DFT results

compound	symmetry	case	theory	remark	result	experimental value
BeAl2SiN4	I-42m	-	the RPA on the bulk modulus (on r2SCAN's orbitals)	-	bulk modulus by the RPA 221 GPa	-
triclinic Li4P2O7	P-1, No. 2	gap: G0W0, wavelength: 150, thickness: 500	r2SCAN with independent particles and G0W0's gap, at 150 nm	-	refractive index at 150 nm, if that lies below the direct gap 1.61; birefringence at 150 nm, if that lies below the direct gap 0.014	-
rhombohedral Y4Cd3In(01-18) slab	R-3m, No. 166	-	r²SCAN	-	work function 3.7 eV	-
LaBi3Ni4O12	P1	-	HSE	-	calculated least direct gap 0.75 eV	-
orthorhombic BaNiO2	Cmcm, No. 63	-	r2SCAN+U	-	net moment 0.0 μB/atom	-
orthorhombic Sc6SbSe4	Cmcm, No. 63	-	r²SCAN	-	volume 21 Å³/atom	-
monoclinic KNaZn3O4	Cm, No. 8	-	HSE	-	calculated band gap 2.9 eV	-
Cu2FeI4	I-42m	-	r2SCAN+U	-	net moment 0.0 μB/atom	-
hexagonal Hf5Si3(10-10) slab	P6_3/mcm, No. 193	-	r²SCAN	-	surface energy 2.3 J/m2	-
triclinic Li2Mn3O7	P-1, No. 2	-	r2SCAN+U	-	density 4.08 g/cm³; energy above competing phases 18 meV/atom	-
tetragonal AgInSiS4	I-4, No. 82	-	HSE06 with spin-orbit coupling	-	calculated band gap 2.9 eV	-
monoclinic Sc2CuSi2	C2/m, No. 12	-	r²SCAN	the magnetic order is undecided	net moment 0.1 μB/atom	-
orthorhombic Sc2Se3	Fddd, No. 70	-	a photovoltaic cell's simulation (drift-diffusion, with HSE06's gap and AMSET on r2SCAN's bands)	-	cell efficiency under the lamp 3.6 %; fill factor under the lamp 60 %; short-circuit current per watt under the lamp 195 mA/W; open-circuit voltage under the lamp 0.31 V	-
trigonal AlGeTe3	P-31m, No. 162	-	G0W0 with spin-orbit coupling	-	calculated band gap 1.7 eV	-
Hf2Mo2C3	R-3m	-	r²SCAN	-	shear modulus 132 GPa; Young's modulus 339 GPa	-
rhombohedral CdAlSbTe	R3m, No. 160	-	G₀W₀@HSE06	-	least direct gap by G0W0 from HSE06 2.02 eV; excess of the least direct gap over the band gap by G0W0 from HSE06 0.00 eV	-
tetragonal Rh3Ge	I4/mcm, No. 140	-	r²SCAN	-	energy of formation -0.3 eV/atom	-
A15 V3Ge	Pm-3n, No. 223	-	PBEsol, at 300 K with vibrations	-	volume at 300 K with vibrations by PBEsol 13.12 Å³ per atom	volume 13.65 Å³/atom (diffraction)
epsilon-FeSi	P2_13, No. 198	-	r²SCAN	the magnetic order is undecided	largest atomic moment 1.50 μB; magnetisation 0.00 T; size of the spin polarisation at Fermi level 0.00 %; lead of parallel spins over the best other order -2 meV per magnetic atom	FeSi (phase not stated): saturation moment per atom 0.1 μB (5 K, disordered alloy, per Fe atom, magnetisation measurements)
YIn(PO4)2	I-4m2	-	AFQMC on the volume (with the RPA's size correction)	-	bulk modulus by AFQMC 155 GPa; volume by AFQMC 11.40 Å³ per atom; correction by AFQMC to the volume -1.0 %	-
rhombohedral Ta5Ga2C3	R-3m, No. 166	-	r²SCAN	-	bulk modulus 230 GPa	-
eta-carbide-type Ti4Cu2O	-	double counting: fixed, kelvin: 600	r2SCAN+DMFT at 600 K with a fixed double counting, paramagnetic	-	paramagnet's gap by DMFT 0.0 eV; mass enhancement by DMFT 1.47; paramagnet's largest lasting local moment along one axis by DMFT 0.37 μB	-
cubic Li2InBi	Fm-3m, No. 225	-	r2SCAN+rVV10	-	energy of formation -0.4 eV/atom	-
hexagonal MnPd5	P-62m, No. 189	-	r²SCAN	-	largest atomic moment 4.23 μB; magnetisation 0.73 T; size of the spin polarisation at Fermi level 49 %; lead of parallel spins over the best other order 6 meV per magnetic atom	-